Simulation summary

crystal & symmetry & method & remark & result & experimental value \\
\hline
Sr3Fe2O8 & R-3m & r²SCAN & - & largest atomic moment 2.07 μB; magnetisation 0.00 T; lead of parallel spins over the best other order -7 meV per magnetic atom & - \\
K4VBr6 & Im-3m & r2SCAN+U+rVV10 & - & largest atomic moment 2.60 μB; magnetisation 0.00 T; lead of parallel spins over the best other order -1 meV per magnetic atom & - \\
CoScI4F & P-42c & r2SCAN+U & - & largest atomic moment 2.62 μB; magnetisation 0.00 T; lead of parallel spins over the best other order -1 meV per magnetic atom & - \\
MoNi8 & I4/mmm & GGA-PBE & - & largest atomic moment 0.07 μB; magnetisation 0.04 T; size of the spin polarisation at Fermi level 14 %; lead of parallel spins over the best other order 0.0 meV per magnetic atom & - \\
Rb2FeVO5 & P21 & HSE & - & largest atomic moment 3.72 μB; magnetisation 0.00 T; lead of parallel spins over the best other order -204 meV per magnetic atom & - \\
CoI6 & I4_1/a & r2SCAN+U & - & largest atomic moment 2.59 μB; magnetisation 0.00 T; lead of parallel spins over the best other order -1 meV per magnetic atom & - \\
NaMnGe2O6 & C2/c & GGA-PBEsol & - & largest atomic moment 3.10 μB; magnetisation 0.00 T; lead of parallel spins over the best other order -2 meV per magnetic atom & ordered moment 1.92 μB (for Mn, 3 K, neutron powder diffraction) \\
Mn3Al2Si4 & C222 & r²SCAN & - & largest atomic moment 1.01 μB; magnetisation 0.00 T; lead of parallel spins over the best other order -23 meV per magnetic atom & - \\
GdPtAu & Pnma & r²SCAN & the magnetic order is undecided & largest atomic moment 7.04 μB; magnetisation 0.00 T; size of the spin polarisation at Fermi level 0.0 %; lead of parallel spins over the best other order -3 meV per magnetic atom & - \\
MnSbSe2I & C2/m & r2SCAN+rVV10 & - & largest atomic moment 4.43 μB; magnetisation 0.00 T; lead of parallel spins over the best other order -23 meV per magnetic atom & - \\
Cs2Co2O3(O2) & P21/c & r2SCAN+U & - & largest atomic moment 2.66 μB; magnetisation 0.00 T; lead of parallel spins over the best other order -285 meV per magnetic atom & - \\
CeNi4Tl & F-43m & r²SCAN & the magnetic order is undecided & largest atomic moment 0.17 μB; magnetisation 0.06 T; size of the spin polarisation at Fermi level 4 %; lead of parallel spins over the best other order 1 meV per magnetic atom & - \\
NaCr2O4 & P2_1/m & r2SCAN+rVV10 & the magnetic order is undecided & largest atomic moment 2.10 μB; magnetisation 0.73 T; size of the spin polarisation at Fermi level 100 %; lead of parallel spins over the best other order 1 meV per magnetic atom & - \\
Li2TcI6 & C2/m & r2SCAN+rVV10 & - & largest atomic moment 2.06 μB; magnetisation 0.00 T; size of the spin polarisation at Fermi level 0.0 %; lead of parallel spins over the best other order -7 meV per magnetic atom & - \\
Li4CrReO6 & C2 & r2SCAN+rVV10 & - & largest atomic moment 2.31 μB; magnetisation 0.00 T; lead of parallel spins over the best other order -70 meV per magnetic atom & - \\
Sc2Bi & P4/nmm & r²SCAN & - & largest atomic moment 0.37 μB; magnetisation 0.07 T; size of the spin polarisation at Fermi level 11 %; lead of parallel spins over the best other order 3 meV per magnetic atom & - \\